Calculated properties

## ThTe3, free-standing 2D crystal
HSE results
calculated minimum direct band gap: 1.615 eV

## AgCrMnO4 (Cmcm, no. 63)
PBE+U results
cell length a: 5.821 Å
cell parameter along the b axis: 9.066 Å
c-axis length: 6.873 Å

## B2NAs (Amm2)
PBE+D3(BJ) results
ρ_calc: 3.638 g/cm^3
average nearest-neighbor distance: 1.582 Å
cell length a: 2.910 Å
cell parameter along the b axis: 6.677 Å
c-axis length: 5.195 Å
average distance from the As site to its 3 nearest neighbors: 1.901 Å

## rocksalt ZnO
GGA-PBE results
static dielectric constant κ: 30.3
experimental value: ZnO (P63mc): static permittivity = 9 (300 K, bulk material)

## VSnS2Se2, free-standing 2D crystal
HSE results
remark: doubtful
net magnetic moment μ: 0.22 Bohr magnetons per atom

## InS, free-standing 2D crystal, uniaxial strain ε_yy = -1.6%, y in-plane and ⊥ shortest lattice vector
PBE+D2 results
ionization potential: 6.39 eV

## Mn3Fe8Co (R32, no. 155), -0.75% [1-100] uniaxial strain
GGA-PBEsol results
density of electronic states g(E) within roughly 0.4 eV on either side of the Fermi level: 1.271 states/eV per atom
strain energy per atom: 0.871 meV per atom
uniaxial stress (tension positive): -3.682 GPa

## Sc3InN4 (R-3m, no. 166), biaxial ε_∥ = -3%, (0001) plane
GGA-PBEsol results
out-of-plane strain normal to (0001): 1.562 %

## PbIBr (P4/nmm, no. 129)
PBE0 results
calculated minimum direct band gap: 3.205 eV

## Cu3Cr2MnO6 (C2/m)
PBE+U results
maximum local spin moment: 4.070 μB

## AgAuSe (Fddd)
GGA-PBEsol results
atomic volume: 21.9 Å³/atom

## TaSbS5 (I4mm, no. 107)
GGA-PBE results
atomic volume: 34.6 Å³/atom

## Pb3Si5C4 (P3m1)
GGA-PBE results
atomic volume: 17.9 Å³/atom

## CoPt3Al6 (P3m1)
LAK results
density of electronic states g(E) within roughly 0.2 eV on either side of the Fermi level: 0.304 states/eV per atom

## Ru7Co (P4/mmm, no. 123), +0.8% [001] uniaxial strain
GGA-PBEsol results
atomic volume: 13.0 Å³/atom

## ZnS (P63/mmc)
HSE results
calculated band gap E_g: 1.48 eV
experimental value: ZnS (phase not stated): band gap = 3.66 eV (direct, bulk)

## In5GaP6 (P31m)
GGA-PBEsol results
average electron effective mass: 0.06 m_e

## MgScAgTl (F-43m, no. 216)
r²SCAN results
lowest zone-center optical phonon frequency (negative if imaginary): 78.47 cm⁻¹

## Ca2MgPbGe2 (P-4m2, no. 115), biaxial ε_∥ = +2.4%, (110) plane
revPBE results
remark: doubtful
density of electronic states g(E) within roughly 0.2 eV on either side of the Fermi level: 0.176 states/eV per atom

## Rb2Au2Zr2PN3 (Fmm2, no. 42)
PET-OMAD-S (machine-learned potential) results
lowest zone-center optical phonon frequency (negative if imaginary): -73.43 cm⁻¹

## Cs2RbCoF5 (P4/mbm, no. 127)
r²SCAN results
net magnetic moment μ: 0.33 Bohr magnetons per atom

## NaNbNCl (P-6m2, no. 187)
GGA-PBE results
remark: doubtful: it includes the strain energy of another functional's geometry
enthalpy of formation: -0.70 eV per atom

## InGaN2 (R-3m)
r2SCAN+rVV10 results
calculated band gap E_g: 1.07 eV
experimental value: In0.5Ga0.5N (alloy, wurtzite, P63mc): band gap = 1.75 eV (film, 295 K, optical absorption)

## 1T-IrTe2, biaxial ε_∥ = +2%, (0001) plane
PBE+D3(BJ) results
remark: without LO-TO splitting
top zone-centre optical mode: 171 cm⁻¹

## Mo4S7Se (P3m1), -0.5% biaxial strain in the (0001) plane
PBE+D3(BJ) results
hole effective mass (harmonic mean over directions): 1.008 m_e
strain energy per atom: 0.882 meV per atom
average in-plane stress (tensile positive): -1.395 GPa

## alpha-NaOH (Cmcm, no. 63), starting from the P21/m structure
GGA-PBEsol results
calculated band gap E_g: 2.99 eV

## Lu4ScGaAl2O12 (R3, no. 146), uniaxial [1-100] strain of +2.4%, laterally clamped
SevenNet-0 (machine-learned potential) results
strain energy per atom: 6.149 meV per atom
uniaxial stress (tension positive): 6.862 GPa

## CsKNO8I (I-4m2, no. 119), -1.2% [110] uniaxial strain
GGA-PBE results
strain energy per atom: 0.018 meV per atom
uniaxial stress (tension positive): -0.160 GPa

## KNaBeF4 (P6_3, no. 173)
r²SCAN results
remark: doubtful
hole effective mass (harmonic mean over directions): 5.764 m_e

## luzonite-type Ga3InN4
revPBE results
calculated band gap E_g: 0.81 eV
experimental value: In0.25Ga0.75N (alloy, wurtzite, P63mc): band gap = 2.71 eV (film, spectroscopic ellipsometry)

## Zn4GeSiO8 (I-4, no. 82), +2% [110] uniaxial strain
PBEsol+D3 results
remark: doubtful
hole effective mass (harmonic mean over directions): 3.229 m_e

## Ta2Nb4C3 (C2/m, no. 12), C2/m-ordered, unlike-pair fraction 44%
GGA-PBE results
calculated band gap E_g: 0.00 eV